Calculated properties

Li3GdRh5B (space group P2/m) was studied in r2SCAN, where its magnetic moment equals 0.61 μB/atom. Within r²SCAN+U, tetragonal Co$_2$FeO$_4$ (space group I4$_1$/amd) is found to have a formation energy of -1.37 eV/atom. tetragonal Rb$_2$CuCoCl$_6$ (space group I4/mmm) was studied in r²SCAN+rVV10, where its magnetic moment equals 0.00 μB/atom. trigonal CsBe$_2$F$_5$ (space group P31m) was studied in HSE06, where its calculated least direct gap equals 8.86 eV, its density equals 3.22 g/cm³ and its energy above competing phases equals 15 meV/atom. Within r²SCAN+rVV10, orthorhombic Cs$_2$TlSrBr$_5$ (space group Cmc2$_1$) is found to have a density of 4.38 g/cm³, an energy above competing phases of 48 meV/atom and a cohesive energy of 3.37 eV/atom. Within r²SCAN+rVV10, tetragonal SrAgTeCl (space group P4/nmm) is found to have a density of 5.66 g/cm³, an energy above competing phases of 18 meV/atom and a cohesive energy of 3.85 eV/atom. orthorhombic Na$_3$AlP$_2$ (space group Ibam) was studied in r2SCAN, where its density equals 1.96 g/cm³, its energy above competing phases equals -73 meV/atom and its cohesive energy equals 2.92 eV/atom. In the lab, it shows a density of 1.94 g/cm³ (orthorhombic, X-ray density). Within r²SCAN+U, triclinic LiCrB$_2$O$_5$ (space group P-1) is found to have a magnetic moment of 0.00 μB/atom. hexagonal BiOF (space group P6$_3$mc) was studied in r2SCAN, where its magnetic moment equals 0.00 μB/atom. cubic Cs$_2$BaOsO$_6$ (space group Fm-3m) was studied in r2SCAN, where its density equals 6.26 g/cm³, its energy above competing phases equals -19 meV/atom and its cohesive energy equals 4.68 eV/atom. triclinic La$_5$CoSi$_4$ (space group P-1) was studied in r2SCAN, where its density equals 5.60 g/cm³, its energy above competing phases equals 98 meV/atom, its cohesive energy equals 4.93 eV/atom and its states at Fermi level equals 0.70 per eV per atom. hexagonal FeGaS$_3$ (space group P6$_3$mc) was studied in r2SCAN, where its density equals 3.40 g/cm³ and its cohesive energy equals 3.89 eV/atom. rhombohedral Sm$_4$MgNi$_2$B$_6$ (space group R-3m) was studied in r2SCAN, where its density equals 6.80 g/cm³ and its states at Fermi level equals 0.42 per eV per atom. triclinic ordered Cs$_{2.5}$K$_{0.5}$OF (space group P1) was studied in HSE06, where its calculated band gap equals 2.41 eV. Within r2SCAN, wurtzite MgS (space group P63mc) is found to have a volume of 22.7 Å³/atom. When MgS (Fm-3m) is measured, the volume is 17.61 Å³/atom (diffraction). Within HSE06, Mg2RuH4 (space group Cmcm) is found to have a calculated band gap of 1.62 eV. LiNi2FeO4 (space group I4/mmm) was studied in r2SCAN, where its density equals 5.74 g/cm³, its energy above competing phases equals 2 meV/atom and its cohesive energy equals 4.90 eV/atom. triclinic CsCaZnCl$_5$ (space group P-1) was studied in HSE06, where its calculated least direct gap equals 6.21 eV. cubic CaCu$_3$Al$_4$O$_{12}$ (space group Im-3) was studied in r2SCAN, where its density equals 4.90 g/cm³, its energy above competing phases equals 56 meV/atom, its cohesive energy equals 5.31 eV/atom and its states at Fermi level equals 0.43 per eV per atom. Within r²SCAN+rVV10, monoclinic CuI$_2$Cl (space group Cm) is found to have a volume of 30.5 Å³/atom. hexagonal Au$_3$In$_2$Bi (space group P6$_3$mc) was studied in r2SCAN, where its density equals 12.09 g/cm³, its cohesive energy equals 3.03 eV/atom and its states at Fermi level equals 0.43 per eV per atom. Within r2SCAN, cubic V$_4$Rh$_7$Ga$_4$ (space group P-43m) is found to have a formation energy of -0.52 eV/atom. Within r2SCAN, rhombohedral Ta$_2$CCl$_2$ (space group R-3m) is found to have a density of 8.35 g/cm³, a cohesive energy of 6.31 eV/atom and a states at Fermi level of 0.26 per eV per atom. Within r²SCAN+rVV10, tetragonal BiSe (space group I-4) is found to have a density of 7.26 g/cm³, an energy above competing phases of 217 meV/atom, a cohesive energy of 2.77 eV/atom and a states at Fermi level of 0.05 per eV per atom. Experiment gives BiSe (hexagonal, P-3m1) a density of 8.4 g/cm³.